Benchmark for Pb2SiO4 (C2)

Density: calculated: r²SCAN+rVV10 6.94 g/cm³; r2SCAN meta-GGA 6.64 g/cm³ | expt.: 7.62 g/cm³ (M' form, single crystal)
Volume: calculated: r²SCAN+rVV10 17.32 Å³/atom; r2SCAN meta-GGA 18.09 Å³/atom | expt.: 16.01 Å³/atom (diffraction)